Computed values

With HSE06, we obtain for MgMnCo2 (P4/mmm) (-1.5% biaxial strain in the (001) plane) (remark: doubtful: it relaxed to a cell whose proportions differ from the given one's by over 8%; without LO-TO splitting) a highest zone-center phonon frequency of 252 cm-1.
With r2SCAN, we obtain for cubic BaHg (No. 221) a volume of 37 Å³/atom.
Calculations on Cu2CoSiSe4 (Fmm2) with WC yield a density of states within about 0.4 eV of the Fermi level of 0.424 states/eV per atom and a largest spin moment on one atom of 1.902 μB.
Calculations on cubic Fe2CoGe (No. 216) with PBEsol yield a lowest optical phonon at the zone centre (negative if imaginary) of 217.8 cm⁻¹.
With PBEsol, we obtain for Ga2AlB3N2P4 (Cm) (-0.75% biaxial strain in the (001) plane) a volume of 13 Å³/atom.
Calculations on rhombohedral AuInSn (No. 166) with PBEsol yield a calculated band gap of 0.0 eV.
With MEAM (force field), we obtain for orthorhombic YPd (No. 63) (-1.2% uniaxial strain along [010]) a lowest optical phonon at the zone centre (negative if imaginary) of 14.29 cm⁻¹.
Calculations on rhombohedral BeZnSe2 (No. 160) (+1% uniaxial strain along [0001]) with LC-ωPBE yield a calculated band gap of 8.0 eV.
With HSE06, we obtain for monoclinic RuAsSe (No. 14) a volume of 17 Å³/atom.
With HISS, we obtain for Rb3CdH5 (I4/mcm) (on the lattice of Cs3CdH5) a calculated band gap of 4.6 eV.
With PBEsol, we obtain for tetragonal BaO2 (No. 141) a volume of 24 Å³/atom. In the lab, BaO2 (I4/mmm) shows a volume of 16.33 Å³/atom (diffraction).
Calculations on monoclinic SrAl2O4 (No. 5) (+1.5% biaxial strain in the (010) plane) with rigid-ion Morse (force field) yield an energy relative to the unstrained cell of 2.038 meV/atom and a mean in-plane stress, positive in tension of 1.632 GPa.
With PBEsol, we obtain for Ti3Ru3GeSi2 (P-62m) (remark: without LO-TO splitting) a highest zone-center phonon frequency of 419 cm-1.
Calculations on In3GaAlP5 (R3m) with GW (G0W0 from r2SCAN) yield a calculated smallest direct gap of 1.686 eV.
With LAK, we obtain for tetragonal AuCu2In (No. 119) (remark: doubtful: it includes the strain energy of another functional's geometry) a formation energy of 0.0 eV/atom.
Calculations on NaYOsH6 (F-43m) with HSE06 yield a Poisson's ratio (Hill average) of 0.227, a longitudinal speed of sound in a polycrystal of 4.846 km/s, a transverse speed of sound in a polycrystal of 2.880 km/s and an elastic Debye temperature of 446.7 K.
With r2SCAN, we obtain for trigonal Ca2FeO3 (No. 164) a formation energy of -2.5 eV/atom.
Calculations on monoclinic BaSrLaHfO6 (No. 8) with PBEsol (remark: doubtful: the cell and its end members may not have kept one structure) yield an energy of mixing from Ba2LaHfO6 and Sr2LaHfO6 in the C2/m structure of 3.779 meV/atom.
Calculations on tetragonal InRh2Si (No. 123) (on the lattice of MgRh2Si) with rSCAN yield a calculated band gap of 0.0 eV.
Calculations on Mg3BN3 (P63/mmc) (+3% uniaxial strain along [1-100]) with PBEsol yield a volume of 13 Å³/atom. In experiments on unstrained Mg3BN3 (P63/mmc), the volume is 12.46 Å³/atom (diffraction).
With rev-vdW-DF2, we obtain for tetragonal Mo3W5 (No. 119) a density of states within about 0.2 eV of the Fermi level of 0.521 states/eV per atom.
With LDA, we obtain for rhombohedral MgB2GeO6 (No. 148) a mean electron effective mass of 1.01 m_e.
Calculations on Ti3Pd (Cmcm) with r2SCAN yield a density of 6.349 g/cm³, a mean distance to the nearest neighbour of 2.667 Å, a lattice constant a of 6.356 Å, a lattice constant b of 9.357 Å, a lattice constant c of 4.398 Å and a mean distance from the Pd site to its 8 nearest neighbours of 2.754 Å.
Calculations on rhombohedral PbAlBHfSe6 (No. 146) with SCAN+rVV10 yield a hole mass (harmonic mean over directions) of 0.925 m_e.